- benitoite (BaTiSi$_{3}$O$_{9}$): r2SCAN incompressibility 120 GPa; vs experiment: bulk modulus 117.9 GPa (benitoite, low-pressure hexagonal, single crystal, single-crystal X-ray diffraction compression)
- cubic ZnTe, carriers: both: PBEsol, with the gap widened to HSE06's ion-clamped dielectric constant (E$_{g}$ increased to the HSE06 value) 7.6, total (electronic + ionic) dielectric constant with the gap shifted to that of HSE06 10.4
- AgZnGaTe3 in C2221: r²SCAN+rVV10 volume per atom 29.4 Å3/atom
- Pa2Co6C in Fm-3m: r²SCAN, with independent particles 365 nm k value of the film 4.03, n$_{film}$(365 nm) 4.37
- S-MgCuAl$_{2}$: r2SCAN ΔE$_{f}$ -0.19 eV per atom; vs experiment: formation enthalpy -63.22 kJ/mol
- MgAl$_{2}$GeN$_{4}$ in I$\bar{4}$2m, tetragonal: TASK calculated difference between the minimum direct gap and the fundamental gap with the TASK functional 0.00 eV
- stannite CuZn$_{2}$InS$_{4}$: r²SCAN, of the electrons alone, at long wavelengths n$_{max}$ − n$_{min}$ 0.027, optical refractive index 2.564
- NbCoSi in Pnma: r2SCAN electrical resistivity of a square nanowire 8 nm wide at 300 K (r2SCAN, with any SOC correction) 78.5 micro-ohm cm, Drude momentum relaxation time of electrons at 300 K in r2SCAN, with any spin-orbit coupling correction included 38.8 fs, Ziman resistivity ρ$_{e}$-ph at T = 77 K (r²SCAN plus SOC correction, if any) 4.44 micro-ohm cm, plasma frequency ω$_{p}$ (r²SCAN, with any spin-orbit correction) 1.63 eV, (1/ρ)(dρ/dT) of the phonon-limited resistivity at 300 K in r2SCAN with any SOC correction 0.402 % per K, ratio of the largest to the smallest principal resistivity 1.99
- Ba$_{3}$Mo$_{2}$O$_{7}$ in I4/mmm, tetragonal: r²SCAN+U incompressibility 129 GPa
- Zn$_{2}$SiSe$_{4}$ in I$\bar{4}$, tetragonal: r2SCAN calculated bandgap 2.28 eV
- SbO(PO$_{4}$) in P2$_{1}$2$_{1}$2$_{1}$, orthorhombic: Boltzmann equation in r²SCAN relative coherence contribution to the lattice thermal conductivity at 300 K (BTE, r2SCAN) 3.83 %, ratio of maximum to minimum directional lattice thermal conductivity at 300 K from the Boltzmann transport equation with the r2SCAN functional 2.32, lowest directional κ$_{L}$ at 300 K (r2SCAN, phonon BTE) 4.30 W/m-K, ⟨Γ/ω⟩ (phonon BTE, r2SCAN, 300 K) 1.12 %, orientationally averaged κ$_{lat}$ at 300 K from r2SCAN 6.73 W/m-K
- PtSi$_{3}$P$_{2}$ in P1, triclinic: HSE06 with spin-orbit coupling HSE06 direct–fundamental gap difference including SOC 0.64 eV, SOC-induced band gap narrowing (HSE06) 0.02 eV
- Li$_{4}$In$_{4}$Sn in I4/mmm, tetragonal: G0W0@r²SCAN hot-electron lifetime at 2 eV (G0W0) 10.5 fs, inelastic mean free path of electrons at 2 eV from one-shot GW 8.4 nm, inelastic mean free path of electrons at 5 eV from one-shot GW 2.11 nm, τ$_{h}$ at 2 eV (G₀W₀) 6.5 fs, G0W0 hole inelastic mean free path at 2 eV 4.9 nm
- PdAg3 in I4/mmm: r2SCAN density 10.76 g/cm3, E$_{compound}$ − E$_{competing}$ phases 0 meV per atom, E$_{coh}$ 3.25 eV per atom, Fermi-level density of states 0.26 per eV per atom
- ZnIn$_{2}$SnSb$_{4}$ in I$\bar{4}$2m, tetragonal: r²SCAN+rVV10 phononic thermal conductivity κ$_{ph}$ parallel to the crystallographic a axis at 300 K from the BTE at the r2SCAN level 11.24 W/m-K, lattice thermal conductivity along the b axis at 300 K (BTE, r2SCAN) 11.24 W/m-K, lattice thermal conductivity κ$_{L}$ in the c direction at 300 K from the phonon BTE with the r2SCAN functional 10.71 W/m-K, phonon mean free path at which the normalized cumulative κ$_{L}$ reaches 0.5 (BTE with r2SCAN, T = 300 K) 210.8 nm, direction-averaged phonon thermal conductivity of the isotopically pure crystal at 300 K from the Boltzmann transport equation with r2SCAN 11.18 W/m-K, 4-phonon to total scattering rate ratio for heat-carrying modes (phonon BTE, r2SCAN, 300 K) 19.5 %
- MgCd$_{2}$ZnSe$_{4}$ in I$\bar{4}$, tetragonal: HSE06 calculated minimum direct band gap 2.23 eV, calculated band gap with SOC 2.10 eV